DFT results

1. FeV2S6 (C2/m): optB88-vdW (remark: doubtful: it includes the strain energy of another functional's geometry) formation energy -1.07 eV per atom
2. Sc2Si4O11 (P-1): GW (G₀W₀@HSE06) theoretical direct gap Eg,dir 7.700 eV
3. monoclinic Sn₃SeTe₂ (C2/c): DFT-r2SCAN formation energy -0.30 eV per atom
4. V6PdPt (Pm-3): DFT-r2SCAN theoretical Eg 0.00 eV
5. rhombohedral Al₇N₅As₂ (R3m): DFT-PBEsol mean atomic volume 13.1 A^3/atom
6. Mg2SiO4 (P-3m1), -2.25% uniaxial strain along [1-100]: PET-OMAD-S (machine-learned potential) mean atomic volume 10.4 A^3/atom; vs measured: unstrained Mg2SiO4 (Pnma): volume 10.37 Å³/atom (diffraction)
7. tetragonal Ag₂SrS₂ (I4/mmm): DFT-PBEsol elastic constant C33 114.9 GPa, elastic constant C44 7.60 GPa, ν (Hill average) 0.373, polycrystalline P-wave velocity 3.987 km s⁻¹, polycrystalline shear wave velocity 1.794 km s⁻¹, Debye temperature ΘD from the average sound velocity 220.2 K
8. monoclinic Sn₃CdMg₂O₆ (Cm): DFT-PBEsol mean atomic volume 17.4 A^3/atom
9. tetragonal CoRu₄Zr₅ (P4/mmm), at 9 GPa: DFT-PBEsol (remark: doubtful) near-Fermi-level density of states (DOS, window half-width ≈ 0.2 eV) 0.446 states/eV per atom
10. HfTa2Fe3 (P4/mmm): DFT-PBEsol mean atomic volume 14.2 A^3/atom
11. orthorhombic Ta₂O₅ (tantalum(V) oxide) (Pmmn), +1% uniaxial strain along [100], other dimensions held: DFT-PBEsol mean nearest-neighbour (NN) spacing 1.941 Å, distance from tantalum to the closest atom in its first coordination shell 1.909 Å, longest Ta–neighbour distance in the first coordination sphere 2.195 Å
12. cubic Fe₃Cr (Pm3̄n): MS-B86bl (remark: doubtful) formation energy 0.05 eV per atom